DFT results

When TiHfLaNaO₆ in F-43m, #216 is calculated with DFT-r2SCAN, the average volume per atom is 12.5 Å3/atom.
We ran r²SCAN+rVV10 on the Ni-Fe compound NiFe in P4/mmm, #123 and found that its magnetic moment is 1.69 Bohr magnetons per atom. Experimentally, Fe0.5Ni0.5 (alloy, Fm-3m) has a saturation moment per atom of 1.65 μB (magnetisation).
We ran DFT-PBEsol on Na3ScAs2 in Cmmm and found that its formation energy from the elements is -0.42 eV atom⁻¹.
We ran WC on Ti3V2N5 in R-3m (at 15 GPa) (remark: doubtful) and found that its density of states within about 0.2 eV of the Fermi energy is 0.478 states/eV per atom.
When ordered In₀.₂₅Al₀.₇₅P in P3m1, #156 is calculated with rSCAN, the calculated direct gap Eg,dir is 2.070 eV.
We ran DFT-PBEsol on Gd₂SeP in R-3m, #166 (+0.5% equibiaxial strain in (0001)) and found that its (0001) out-of-plane strain is -0.462 %.
We ran PBE+U on BaNiV2O7 in Pmmn and found that its magnetic moment is 0.25 Bohr magnetons per atom.
When the iron cobalt boride FeCoB₂ in Amm2, #38 is calculated with rSCAN, the density of states within about 0.2 eV of the Fermi energy is 0.554 states/eV per atom, the average band velocity magnitude at EF is 2.166 10⁵ m/s, the spin polarisation near the Fermi level is -27.23 % and the maximum site-projected spin moment is 1.503 μ_B.
When the Na-Pd-Ga compound NaPdGa₆ in P4/mmm, #123 is calculated with MACE-MPA-0 (machine-learned potential), the K0 is 50 GPa.
We ran DFT-PBEsol on rutile hafnia and found that its average volume per atom is 12.4 Å3/atom. In the lab, HfO2 (P21/c) shows a volume of 11.53 Å³/atom (diffraction).
We ran DFT-PBEsol on fcc titanium and found that its average volume per atom is 16.6 Å3/atom. Measurements on Ti (P63/mmc) find a volume of 17.66 Å³/atom (diffraction).
We ran DFT-PBE on the strontium hafnium titanium oxide Sr₂HfTiO₆ in Amm2, #38 (-0.8% equibiaxial strain in (010)) and found that its CBM effective mass is 1.83 m_0.
When ordered Sn₀.₅Ge₀.₂₅Si₀.₂₅ in Pmm2, #25 (-0.75% equibiaxial strain in (100)) is calculated with DFT-PBEsol, the density of states within about 0.2 eV of the Fermi energy is 0.069 states/eV per atom, the strain energy per atom is 1.252 meV atom⁻¹ and the mean in-plane stress σ∥ (positive = tensile) is -0.861 GPa.
We ran DFT (LDA) on a two-dimensional crystal of VTi₂S₄Se₂ (remark: doubtful) and found that its work function φ is 5.81 eV.
We ran vdW-DF-cx on GeSi3 in P-4m2 and found that its K0 is 82 GPa.
We ran DFT-PBEsol on GeTi₂O₆ in C2, #5 (constrained to the HfTi₂O₆ lattice) and found that its ε(0) is 8.3.
When H₄NiO₂BrCl in Cm, #8 is calculated with MS2, the maximum site-projected spin moment is 1.645 μ_B.
We ran DFT-PBE on aluminium tantalate in P-4m2, #115 (constrained to the ScTaO₄ lattice) and found that its calculated bandgap is 2.62 eV.
We ran DFT (LDA) on the yttrium scandium gallium nitride YSc₃Ga₃N₇ in R3m, #160 and found that its average volume per atom is 10.6 Å3/atom.
When α-alane (uniaxially strained by +2% along [0001], zero transverse strain) is calculated with PET-OMAD-S (machine-learned potential), the strain energy per atom is 0.960 meV atom⁻¹ and the uniaxial stress σ (positive in tension) is 1.957 GPa.
We ran DFT-PBE on NbSiC₂ in P3m1, #156 (+1.6% equibiaxial strain in (0001)) and found that its average volume per atom is 12.7 Å3/atom.
We ran DFT-PBE on cubic niobium mononitride and found that its ρ_calc is 8.283 g/cc, its mean NN distance is 2.205 Å, its a-axis lattice constant is 4.409 Å and its ⟨dNN⟩ (Nb site, 6-fold coordination) is 2.205 Å. Experiment gives NbN (Fm-3m) a density of 8.4 g/cm³ (fcc, 298 K) and a = 4.388 Å (δ, NaCl type, N-deficient, NbN0.88-NbN0.98).
When 3R-CaSi2 in R-3m is calculated with DFT-PBEsol, the frequency of the lowest Γ-point optical mode (negative values denote imaginary frequencies) is 170.1 cm⁻¹.
When hafnium disulphide in P2₁/c, #14 is calculated with revPBE (remark: doubtful: it includes the strain energy of another functional's geometry), the energy relative to the P42/nmc phase is -167.2 meV atom⁻¹.
When manganese(II) telluride in R-3m, #166 is calculated with DFT-PBEsol (remark: doubtful), the density of states within about 0.4 eV of the Fermi energy is 0.280 states/eV per atom.
When KBiO2 in R-3m is calculated with DFT-PBEsol, the orientationally averaged effective hole mass (harmonic average) is 2.506 m_0.
When the lanthanum scandium sulfide LaScS₃ in Pnma, #62 (under biaxial strain of -2.25% in the (010) plane, other dimensions fixed) is calculated with DFT-PBEsol, the orientationally averaged effective hole mass (harmonic average) is 0.440 m_0, the strain energy per atom is 14.14 meV atom⁻¹ and the mean in-plane stress σ∥ (positive = tensile) is -4.666 GPa.
We ran PW91 on the Lu-In-Al compound LuIn₂Al in P4/mmm, #123 and found that its Voigt–Reuss–Hill shear modulus is 30.21 GPa, its Young's modulus E in the Hill approximation is 77.76 GPa, its elastic constant C11 is 102.7 GPa, its elastic constant C12 is 38.44 GPa, its elastic constant C13 is 41.46 GPa and its elastic constant C33 is 99.10 GPa.
When the strontium zirconium hafnium oxide Sr₂ZrHfO₆ in P4mm, #99 is calculated with MACE-MPA-0 (machine-learned potential) (remark: without LO-TO splitting), the highest-frequency Γ mode without LO–TO splitting is 779 cm⁻¹.
We ran DFT (LDA) on SrSeS in Cc, #9 (constrained to the BaSeS lattice) (remark: without LO-TO splitting) and found that its highest-frequency Γ mode without LO–TO splitting is 313 cm⁻¹.
We ran PW91 on cubic vanadium mononitride and found that its average volume per atom is 8.8 Å3/atom. In the lab, it shows a volume of 8.82 Å³/atom (293 K, diffraction).
We ran EAM (force field) on the Ta-W compound TaW₄ in C2/m, #12 and found that its K0 is 284 GPa.